Computed values

Calculations on rhombohedral alane(11-20) in R-3c, No. 167 (6.6 Å thick film) with HSE06 yield an electron affinity of 3.61 eV.
With PBE0@PBE, we obtain for a freestanding sheet of 1T-tin(IV) sulfide (layer count 2) an ionization energy of 7.72 eV. When SnS2 (P-3m1) is measured, the ionisation energy is 6.44 eV (single crystal, 300 K, slight surface contamination, possible band bending, XPS).
Calculations on tetragonal niobium disulphide in P4_2/mnm, No. 136 with PBEsol yield a density of states within about 0.2 eV of the Fermi level of 0.503 states/eV per atom.
With PBEsol, we obtain for orthorhombic MoSi2C3 in Imm2, No. 44 a density of states within about 0.2 eV of the Fermi level of 0.467 states/eV per atom.
Calculations on In-site Ge in rhombohedral InAl2GaO6 in R3, No. 146 (1 of 4 replaced) with MACE-MPA-0 (machine-learned potential) yield a substitution energy of 0.65 eV.
Calculations on orthorhombic Sn3GeO8 in Pmmm, No. 47 with r2SCAN+rVV10 yield a computed widest gap near the Fermi level of 1.520 eV and a computed gap between filled and empty levels of 1.520 eV.
With PBE, we obtain for a neutral Al vacancy (site 2 of 5) in monoclinic GaAl5N6 in Cm, No. 8 (36-site supercell) a mean outward shift of the defect site's first shell of neighbours of 0.207 Å and a largest shift of a host atom of 0.216 Å.
With PBE, we obtain for monoclinic SiGe5C4 in Cm, No. 8 a density of states within about 0.4 eV of the Fermi level of 0.200 states/eV per atom.
Calculations on orthorhombic arsenic(III) sulfide in Pnma, No. 62 with LDA yield a mean electron effective mass of 0.36 m_e.
With GFN1-xTB (tight binding), we obtain for monoclinic GaAl5P6 in C2/m, No. 12 a volume of 17.7 Å³/atom.
With WC, we obtain for tetragonal ZrCuSiP(100) in P4/nmm, No. 129 (7.1 Å thick film) a surface energy of 2.11 J/m2.
With r²SCAN, we obtain for orthorhombic MgHf2O5(001) in Cmcm, No. 63 (5.2 Å thick film) an electron affinity of 1.86 eV.
With r²SCAN, we obtain for B-site Si in orthorhombic RbNa2BO3 in Pmmn, No. 59 (1 of 4 replaced) a lattice constant a of 5.712 Å, a lattice constant b of 6.237 Å, a lattice constant c of 5.589 Å, a mean distance from the doped site to its 3 nearest neighbours of 1.625 Å and a change in volume per atom of 4.719 %.
With PW91, we obtain for a freestanding sheet of Bi2Sb2Te5Se (remark: doubtful: it includes the strain energy of another functional's geometry) an energy of mixing from BiSbTe3 and BiSbSe3 as such sheets of 14.77 meV/atom.
With r2SCAN+D3(BJ), we obtain for rhombohedral caesium hexafluorobromate(11-20) in R-3, No. 148 (11.9 Å thick film) (remark: doubtful: it includes the strain energy of another functional's geometry) a surface energy of 0.11 J/m2.
Calculations on quartz-type germania with MACE-MPA-0 (machine-learned potential) yield a volume of 14.4 Å³/atom. Measurements on it find a volume of 13.54 Å³/atom (298 K, diffraction).